First-principles data

r²SCAN run on Al2ZnIr3 [P4/mmm, tetragonal] finished: average volume per atom = 13.4 Å^3/atom
r2SCAN+rVV10 run on YRbS2 [R-3m, rhombohedral] finished: average volume per atom = 27.0 Å^3/atom; vs experiment: volume = 26.95 Å³/atom (302 K, diffraction)
r²SCAN run on W2InCsO8 [P-3, trigonal] finished: average volume per atom = 19.9 Å^3/atom
r²SCAN run on SnTiSb [Fddd, orthorhombic] finished: average volume per atom = 21.8 Å^3/atom; vs experiment: volume = 21.56 Å³/atom (diffraction)
r²SCAN run on Al3ZnZr2 [R-3m, rhombohedral] finished: average volume per atom = 17.3 Å^3/atom
r²SCAN run on Re4ScSi2 [Cmmm, orthorhombic] finished: average volume per atom = 16.0 Å^3/atom
GGA-PBEsol run on zinc-blende InSb [F-43m, cubic] finished: average volume per atom = 34.6 Å^3/atom; vs experiment: volume = 33.85 Å³/atom (diffraction)
r²SCAN run on CdMg2Ca [Cmcm, orthorhombic] finished: average volume per atom = 26.3 Å^3/atom
r2SCAN+rVV10 run on TcTlO4 [Pnma, orthorhombic] finished: average volume per atom = 17.1 Å^3/atom
r²SCAN run on KPt7C15N15 [C2, monoclinic] finished: average volume per atom = 18.3 Å^3/atom
r2SCAN+rVV10 run on RhScGe [Pnma, orthorhombic] finished: average volume per atom = 16.5 Å^3/atom
r²SCAN run on PbNa2SCl2 [I4/mmm, tetragonal] finished: average volume per atom = 24.5 Å^3/atom
r2SCAN+rVV10 run on RbBSe3 [P2_1/c, monoclinic] finished: average volume per atom = 26.4 Å^3/atom; vs experiment: volume = 26.77 Å³/atom (diffraction)
r²SCAN run on Bi2Au3Li [R-3m, rhombohedral] finished: average volume per atom = 21.1 Å^3/atom
r2SCAN+rVV10 run on WTa4Hf [P4/mmm, tetragonal] finished: average volume per atom = 18.1 Å^3/atom
r²SCAN run on BeNa24Te7F12 [P3m1, trigonal] finished: average volume per atom = 18.9 Å^3/atom
r²SCAN run on CaNiBi [F-43m] finished: average volume per atom = 23.2 Å^3/atom
r²SCAN run on MgLi [Fd-3m, cubic] finished: average volume per atom = 21.2 Å^3/atom
r²SCAN run on Al2SrSi2 [I4/mmm, tetragonal] finished: average volume per atom = 21.3 Å^3/atom
r2SCAN+rVV10 run on AgCs2PS4 [C2, monoclinic] finished: average volume per atom = 30.4 Å^3/atom
r²SCAN run on Bi2SrLi2 [I4/mmm, tetragonal] finished: average volume per atom = 27.6 Å^3/atom
r²SCAN run on W3O6(BO3)2 [P1] finished: average volume per atom = 14.6 Å^3/atom
r2SCAN+rVV10 run on InIrCs2H6 [Fm-3m, cubic] finished: average volume per atom = 16.1 Å^3/atom
r²SCAN run on Au3Ag [I4/mmm, tetragonal] finished: average volume per atom = 17.5 Å^3/atom